FeCo₂ [P3̄m1, #164] | PW91 | net magnetization 1.94 μB per atom
Y₃FeCu [P6₃/m, #176] | GGA-PBEsol | net magnetization 0.04 μB per atom
CoPd [Pmmn, #59] | GGA-PBEsol | net magnetization 1.07 μB per atom; vs expt.: CoPd (alloy, Fm-3m): saturation moment per atom = 1.165 μB (magnetic induction)
MnNbP₂(101̄0) [P3̄m1, #164], 11.5 Å slab | optB86b-vdW | net magnetization 0.65 μB per atom
PtGa, (001) film, about 8 Å thick, with Co for the outermost Pt | GGA-PBE | net magnetization 0.18 μB per atom
IrMn(110) [P4/mmm, #123], 3.7 Å slab | GGA-PBE (remark: doubtful) | net magnetization 1.64 μB per atom
NiClI [R3m, #160], 2D slab, 2L | LDA+U | net magnetization 0.66 μB per atom
FeNiTlS2 [I-4m2] | GGA-PBEsol (remark: not the ground state) | net magnetization 0.42 μB per atom
nickel bromide (NiBr₂) [R3̄m, #166], 2D slab, 4L | PBE+D3(BJ) | net magnetization 0.67 μB per atom
Ru2CoNi [Pmmm] | GGA-PBEsol (remark: doubtful) | net magnetization 0.28 μB per atom
CdCl2-type cobalt chloride [R3̄m, #166], 2D slab, 2L | LDA+U | net magnetization 1.00 μB per atom
dhcp Co [P63/mmc], (0001) surface, 6.0 Å film | GGA-PBE | net magnetization 1.63 μB per atom
TiN, (11-20) film, about 7 Å thick | GGA-PBE | net magnetization 0.11 μB per atom
CeAuSb₂(100) [P4/nmm, #129], 8.8 Å slab | GGA-PBEsol | net magnetization 0.16 μB per atom
NiFe, slab cut parallel to the (110) plane, film thickness ~9 Å, {100}-oriented with respect to the parent cubic axes, Cu in place of the outermost Fe | GGA-PBE | net magnetization 1.15 μB per atom
IrNi₃ [R3̄m, #166] | r2SCAN+rVV10 | net magnetization 0.77 μB per atom
Mn₂CoNi(110) [P4/mmm, #123], 8.1 Å slab | WC | net magnetization 2.03 μB per atom
Ru₂FePb [Fm3̄m, #225] | r²SCAN | net magnetization 1.12 μB per atom
Fe₃NiAsP [Pmn2₁, #31] | GGA-PBEsol | net magnetization 0.66 μB per atom
VCrP₂Se₈ [C2, #5], 2D slab, layer number N = 1 | LDA | net magnetization 0.40 μB per atom
B2 CoFe [Pm3̄m, #221] | LDA (VWN) | net magnetization 2.24 μB per atom; vs expt.: saturation moment per atom = 2.42 μB (ordered alloy)
Fe₂PtNi(110) [Pmmm, #47], 4.3 Å slab | GGA-PBE | net magnetization 1.85 μB per atom
rutile VO2 [P42/mnm], (100) surface, 4.5 Å film | GGA-PBE | net magnetization 0.33 μB per atom
TiMn₂Sn [Ama2, #40] | PW91 (remark: doubtful) | net magnetization 0.75 μB per atom